TlC4Cl in P1 was studied in HSE06, where its computed least direct gap equals 0.34 eV. Within GGA-PBE, rock-salt yttrium monoselenide is found to have a density of 5.81 g/cm³, an energy above competing phases of -139 meV/atom, a cohesive energy of 5.18 eV/atom and a states at Fermi level of 0.53 per eV per atom. Ti$_{6}$BiSb in F4$_{1}$32 was studied in GGA-PBE, where its magnetic moment equals 0.00 μB per atom. Within HSE06 (with r2SCAN's spin-orbit coupling added), Bi2CuO2Br3 in Cmcm (gap: HSE06, wavelength: 589, thickness: 500) is found to have a computed band gap with spin-orbit coupling of 1.14 eV and a computed excess of the least direct gap over the band gap with spin-orbit coupling of 0.56 eV. Within HSE06, PbHgO$_{2}$ in R-3m is found to have a computed band gap of 2.00 eV. Within r²SCAN, europium titanium oxide (EuTiO$_{3}$) in Pm-3m is found to have a density of 6.94 g/cm³, an energy above competing phases of 13 meV/atom, a cohesive energy of 6.53 eV/atom and a states at Fermi level of 0.26 per eV per atom. In the lab, EuTiO3 (Pm-3m) shows a density of 6.952 g/cm³ (perovskite type, X-ray cell volume). BaCaSn in P-62m was studied in r²SCAN, where its density equals 4.28 g/cm³, its energy above competing phases equals 46 meV/atom, its cohesive energy equals 3.24 eV/atom and its states at Fermi level equals 0.01 per eV per atom. dilithium iron disulfide (Li$_{2}$FeS$_{2}$) in P3m1 was studied in GGA-PBE, where its density equals 2.80 g/cm³, its energy above competing phases equals 148 meV/atom, its cohesive energy equals 3.72 eV/atom and its states at Fermi level equals 0.51 per eV per atom. wulfenite (lead molybdenum oxide) in I4$_{1}$/a was studied in r2SCAN+rVV10, where its computed least direct gap equals 3.01 eV. trisodium phosphide (Na$_{3}$P) in P6$_{3}$cm was studied in HSEsol, where its volume equals 22.7 Å³ per atom. Experiment gives Na3P (P63/mmc) a volume of 23.32 Å³/atom (165 K, diffraction). Within r²SCAN, tetrasodium silicate (Na$_{4}$SiO$_{4}$) in P-1 (element: Na) is found to have a binding energy of the loosest Na atom of 3.84 eV, a voltage for the loosest Na atom of 3.84 V, a volume that the loosest Na atom takes up of -6.7 Å³ and a change of the cell's net moment with one Na atom removed of 1 μB. Within r²SCAN, Hf$_{3}$TaFe$_{8}$ in P3m1 is found to have a volume of 14.3 Å³ per atom.